C15 LuFe2 was studied in rVV10, where its spin contribution to the Lu magnetic moment equals 0.24 μ_B and its spin contribution to the Fe magnetic moment equals 1.74 μ_B. Measurements on it find an ordered moment of 1.67 μB (for Fe, polarized neutron scattering).